Calculated properties

AuCdSn2 (P-6m2), uniaxially strained by -2.4% along [11-20] / DFT-PBE / theoretical band gap: 0.00 eV
Au4CuIn2Sn (Pmm2), at p = 16 GPa / DFT-PBEsol / theoretical band gap: 0.00 eV
ordered K0.5Na0.5AlTe2 (I422) / GW (G0W0@PBE) / theoretical band gap: 2.43 eV
InGaO3 II, (0001) biaxial strain, ε_∥ = +2%, ε_⊥ = 0 / mBJ / theoretical band gap: 3.42 eV; vs experiment: unstrained InGaO3 (β-Ga2O3 type, C2/m): band gap 3.3 eV (approximate)
matlockite-type BaFI (P4/nmm), uniaxially strained by -1.5% along [110] / HSEsol / theoretical band gap: 5.02 eV
TaMoN2 (P-3m1) / PW91 / theoretical band gap: 0.00 eV
hexagonal LaCl3 (P63/m), +3.6% biaxial strain in the (0001) plane / DFT-PBE / theoretical band gap: 3.69 eV; vs experiment: unstrained LaCl3 (P63/m): optical gap 6.53 eV (10 K, luminescence excitation spectrum)
ordered Sn0.375Si0.125Ge0.5 (P3m1) / PBEsol+D3(BJ) / theoretical band gap: 0.00 eV
In2SSe2 (P-3m1), (0001) biaxial strain, ε_∥ = +2%, ε_⊥ = 0 / DFT (LDA) / theoretical band gap: 0.00 eV
GaAl2PAs2 (P3m1), +1.5% uniaxial strain along [0001], other dimensions held / DFT (LDA) / theoretical band gap: 0.99 eV
L12 Fe3Ga (Pm-3m), -1.5% uniaxial strain along [001] / DFT (LDA) / theoretical band gap: 0.00 eV
NaTiAs (P4/nmm) / HSEsol / theoretical band gap: 0.00 eV
zinc silicon nitride (Pna21), keeping the ZnGeN2 lattice / HSE06@PBE / theoretical band gap: 3.68 eV
In3PAs2 (P3m1), +2% uniaxial strain along [0001] / DFT-PBE / theoretical band gap: 0.00 eV; vs experiment: unstrained In3PAs2 (alloy, F-43m): band gap 0.7 eV (0 K, transmission edge and photoluminescence)
ordered Hg0.5Zn0.5Se (P3m1) / DFT-HSE06 / theoretical band gap: 0.37 eV
AuInSe2 (I4/mcm) / LDA (VWN) / theoretical band gap: 0.00 eV
CsRbZrCl6 (F-43m) / PW91 / theoretical band gap: 3.63 eV
GaAl2P3 (P3m1), keeping the GaAl2As3 lattice / GW (G0W0@PBE) / theoretical band gap: 2.23 eV
ordered Ga0.375Al0.625As (P3m1), +1.2% isotropic strain within the (11-20) plane / PBE0@PBE / theoretical band gap: 2.21 eV
yttrium tantalate (P-4m2), at p = 6 GPa / r2SCAN0 / theoretical band gap: 4.92 eV; vs experiment: YTaO4 (P2/c): optical gap 5.1 eV (at an unstated temperature, from absorption and luminescence, on a powder)
rocksalt silver chloride, +1.5% shear deformation between [001] and [110] / HSE06@PBE / theoretical band gap: 2.33 eV; vs experiment: unstrained AgCl (Fm-3m): band gap 3.2 eV (298 K)
ordered W0.5Mo0.5S0.75Se1.25 (P3m1), -1.5% isotropic strain within the (0001) plane / DFT-PBEsol / theoretical band gap: 0.66 eV
tungsten ditelluride (Pa-3) / DFT-PBE / theoretical band gap: 0.00 eV; vs experiment: WTe2 (1T'): band gap 0.06 eV (monolayer, film, epitaxial, approximate, spin-orbit gap, STS and ARPES)
antifluorite Li2Te (Fm-3m), at 4 GPa / HSE06@PBE / theoretical band gap: 2.95 eV